DFT results

When As2Te3 (C2/m) is measured, the volume is 28.45 Å³/atom (diffraction). With LDA, we obtain for monoclinic As2Te3 an atomic volume of 26.6 Å³/atom.
With r²SCAN, we obtain for CuAu-type NiPt an atomic volume of 13.1 Å³/atom.
With GGA-PBEsol, we obtain for TaNb3Co4Ge4 (P-43m, No. 215) an atomic volume of 15.0 Å³/atom.
When CuO (C2/c) is measured, the volume is 10.13 Å³/atom (diffraction). Calculations on NaCl-type CuO with vdW-DF-C09 yield an atomic volume of 9.2 Å³/atom.
With GGA-PBEsol, we obtain for InGa3As3N (Pm, No. 6) an atomic volume of 20.6 Å³/atom.
Calculations on TiPt2S5Se (P3m1, No. 156) with HSE06+D3(BJ) yield an atomic volume of 18.1 Å³/atom.
With HISS, we obtain for Ca2BiSb2 (Immm) an atomic volume of 30.4 Å³/atom.
With LDA, we obtain for ordered Mg0.75Hg0.25O (P-6m2, No. 187) an atomic volume of 12.5 Å³/atom.
With HSE06, we obtain for YHfNi (P4/nmm, No. 129) an atomic volume of 21.7 Å³/atom.
Experimentally, ZrCo2 (Fd-3m) has a volume of 13.89 Å³/atom (diffraction). Calculations on C15 ZrCo2 with r²SCAN yield an atomic volume of 13.3 Å³/atom.
Calculations on BeZnCd2S2Se2 (Pm, No. 6) with GGA-PBEsol yield an atomic volume of 21.8 Å³/atom.
In the lab, unstrained SiC (R3m) shows a volume of 10.35 Å³/atom (diffraction). With GFN1-xTB (tight binding), we obtain for SiC (C2/m, No. 12) (-2.4% uniaxial strain along [100]) an atomic volume of 11.4 Å³/atom.
Calculations on RaCd2Sb2 (P-3m1, No. 164) with PET-MAD-S 1.6 (machine-learned potential) yield an atomic volume of 34.2 Å³/atom.
With HISS, we obtain for Ba2AgPO6 (I4/m, No. 87) an atomic volume of 12.6 Å³/atom.
With HSE06, we obtain for NaRhF6 (R-3, No. 148) an atomic volume of 13.9 Å³/atom.
In the lab, unstrained Ti2N (P42/mnm) shows a volume of 12.37 Å³/atom (diffraction). With GGA-PBEsol, we obtain for epsilon-Ti2N (P4_2/mnm, No. 136) (-0.75% uniaxial strain along [110]) an atomic volume of 12.0 Å³/atom.